First-principles data

HfSiCSn in R3m
functional: AM05
cell volume per atom: 18.3 Å³/atom

BaCo2Si2 in I4/mmm
functional: r2SCAN
cell volume per atom: 18.7 Å³/atom

Sc3Al2N5 in R-3m, biaxially strained by +2% in the (0001) plane
functional: HSE06
cell volume per atom: 10.4 Å³/atom

KRhSe2 in R-3m
functional: PET-OMAD-S (machine-learned potential)
cell volume per atom: 22.1 Å³/atom

Hf2CoN in Cmcm, -2.4% uniaxial strain along [010]
functional: r2SCAN
cell volume per atom: 13.7 Å³/atom

Hg2Cd3S4Se in R3m, biaxially strained by +1% in the (0001) plane
functional: r2SCAN
cell volume per atom: 26.6 Å³/atom

dicopper selenide in C2/m
functional: r2SCAN+D3(BJ)
cell volume per atom: 15.9 Å³/atom
measured: Cu2Se (F-43m): volume 16.60 Å³/atom (diffraction)

ScGaSb2Te6 in R3m
functional: r2SCAN+rVV10
cell volume per atom: 30.6 Å³/atom

MgCuSi in P4/nmm
functional: LDA
cell volume per atom: 15.1 Å³/atom

CdZnSSe in P3m1
functional: r2SCAN+D3(BJ)
cell volume per atom: 23.7 Å³/atom

HfTa3Pt8 in Immm
functional: PBEsol
cell volume per atom: 16.1 Å³/atom

Mg5HgS2Te4 in P3m1
functional: PET-OMat-S (machine-learned potential)
cell volume per atom: 30.8 Å³/atom

CsHf2N3 in P-3m1
functional: r2SCAN
cell volume per atom: 15.2 Å³/atom

BaCaSeS in P1
functional: PBEsol
cell volume per atom: 28.4 Å³/atom

YIn3O6 in R3
functional: MACE-MPA-0 (machine-learned potential)
cell volume per atom: 13.7 Å³/atom

Ti2InAl in I-4m2
functional: r2SCAN
cell volume per atom: 17.7 Å³/atom

TaSe2H in R3m
functional: rVV10
cell volume per atom: 17.6 Å³/atom

Hf3SeS in Cmcm
functional: HSE06
cell volume per atom: 20.8 Å³/atom

stannite-type Cu2HgGeTe4
functional: PBEsol
cell volume per atom: 28.0 Å³/atom

CsCd2BO3BrCl in R3
functional: PBEsol
cell volume per atom: 27.2 Å³/atom

SnSi3 in Cmcm, biaxially strained by -1.5% in the (100) plane
functional: GFN1-xTB (tight binding)
cell volume per atom: 23.4 Å³/atom

Sn3STe5 in P3m1
functional: BEEF-vdW
cell volume per atom: 31.2 Å³/atom

Ga3AlPAs3 in Pmm2, +1.5% uniaxial strain along [010]
functional: PBEsol
cell volume per atom: 22.2 Å³/atom

ZrPtSSe3 in P3m1, biaxially strained by +0.75% in the (0001) plane
functional: r2SCAN+D3(BJ)
cell volume per atom: 23.1 Å³/atom